Simulation summary

| formula | symmetry | case | method | remark | highest zone-center phonon frequency [cm-1] | experimental value |
|---|---|---|---|---|---|---|
| rock salt hafnium nitride | Fm-3m, No. 225 | - | vdW-DF-cx | without LO-TO splitting | 506 | - |
| zirconium germanate | Pmn21, No. 31 | - | SevenNet-0+D3(BJ) (machine-learned potential) | without LO-TO splitting | 788 | ZrGeO4 (I41/a): highest zone-centre phonon = 802 cm⁻¹ (powder, Raman spectroscopy) |
| LiYOSe | P3m1, No. 156 | - | MACE-MPA-0 (machine-learned potential) | without LO-TO splitting | 475 | - |
| molybdenum phosphide | P63/mmc, No. 194 | - | r2SCAN meta-GGA | without LO-TO splitting | 458 | MoP (P-6m2): highest zone-centre phonon = 409 cm⁻¹ (single crystal, Raman at room temperature) |
| YAgCs2Br6 | Fm-3m, No. 225 | - | r²SCAN+SOC | without LO-TO splitting | 193 | - |
| Ag2SrAs2 | P4/nmm, No. 129 | - | DFT (PBEsol) | without LO-TO splitting | 215 | - |
| MoSi2-type Au2Al | - | constrained to the MnAu2 lattice | r2SCAN meta-GGA | without LO-TO splitting | 173 | - |
| nickel disilicide | Fm-3m, No. 225 | - | DFT (PBE) | without LO-TO splitting | 314 | - |
| Zn3SnO4 | P3m1, No. 156 | - | SevenNet-l3i5 (machine-learned potential) | without LO-TO splitting | 540 | - |
| WRu3O8 | Cmmm | - | MACE-MPA-0 (machine-learned potential) | without LO-TO splitting | 606 | - |
| wurtzite InN | P63mc | - | PET-OMat-S (machine-learned potential) | without LO-TO splitting | 537 | InN (F-43m): highest zone-centre phonon = 457 cm⁻¹ (film, Raman scattering) |
| zinc aluminum selenide | I-4, No. 82 | -3% axial strain along [001] at fixed cross-section | DFT (PBE) | without LO-TO splitting | 365 | - |
| pyrochlore lanthanum dititanate | - | +2% equibiaxial strain in (001) | MACE-MPA-0 (machine-learned potential) | without LO-TO splitting | 678 | - |
| Pb2SeTe | R-3m | +2% biaxial strain in the (0001) plane, other dimensions held | PET-MAD-S 1.6 (machine-learned potential) | without LO-TO splitting | 114 | - |
| monoclinic silver carbonate | - | (100) plane strained biaxially by +4.5%, remaining dimensions unchanged | DFT (PBEsol) | without LO-TO splitting | 1455 | - |
| ordered Ge0.75Si0.25 | C2/m, No. 12 | +0.8% equibiaxial strain in (100) | GFN1-xTB (tight binding) | without LO-TO splitting | 372 | - |
| SnInSr | Pnma, No. 62 | - | MACE-MPA-0 (machine-learned potential) | without LO-TO splitting | 116 | - |
| B6AlSb7 | Cm, No. 8 | - | PET-OMat-S (machine-learned potential) | without LO-TO splitting | 583 | - |
| MgZn2O3 | P3m1 | - | DFT (PBEsol) | without LO-TO splitting | 582 | - |
| layered lithium cobalt oxide | - | +3% equibiaxial strain in (0001) | r2SCAN meta-GGA | without LO-TO splitting | 584 | unstrained LiCoO2 (rhombohedral layered, R-3m): highest zone-centre phonon = 595 cm⁻¹ (Raman spectroscopy) |
| Hf2Si3C5 | R3m, No. 160 | - | MACE-MPA-0 (machine-learned potential) | without LO-TO splitting | 776 | - |
| CsKCl2 | R-3m | +0.5% biaxial strain in the (0001) plane | DFT (PBEsol) | without LO-TO splitting | 141 | - |
| silicon-I | - | - | DFT-LDA | without LO-TO splitting | 520 | highest zone-centre phonon = 520 cm⁻¹ (Raman scattering) |
| NiRb2Te2 | Immm, No. 71 | - | r²SCAN+rVV10 | without LO-TO splitting | 240 | - |
| hafnium monoboride | Fm-3m, No. 225 | constrained to the HfC lattice | DFT (PBEsol) | without LO-TO splitting | 559 | - |
| Al2O3 | R3m | +0.8% uniaxial strain along [0001] | DFT (PBE) | without LO-TO splitting | 829 | unstrained Al2O3 (corundum, R-3c): highest zone-centre phonon = 751 cm⁻¹ (ceramic, Raman backscattering) |
| Al2LuLaO6 | I-42m, No. 121 | - | SevenNet-0 (machine-learned potential) | without LO-TO splitting | 739 | - |
| HgZn2S2Se | Cm, No. 8 | - | PBEsol+D3(BJ) | without LO-TO splitting | 359 | - |
| dinickel silicide | Fm-3m, No. 225 | - | r2SCAN meta-GGA | without LO-TO splitting | 405 | - |
| β-lithium phosphate | - | -1.5% equibiaxial strain in (100) | DFT (PBE) | without LO-TO splitting | 1017 | unstrained Li3PO4 (Pmn21): highest zone-centre phonon = 1093 cm⁻¹ (powder, infrared absorption) |
| Pb3Si3N8 | R3, No. 146 | - | SevenNet-l3i5 (machine-learned potential) | without LO-TO splitting | 883 | - |
| RbLaO2 | R-3m, No. 166 | under 10 GPa | DFT (PBEsol) | without LO-TO splitting | 518 | - |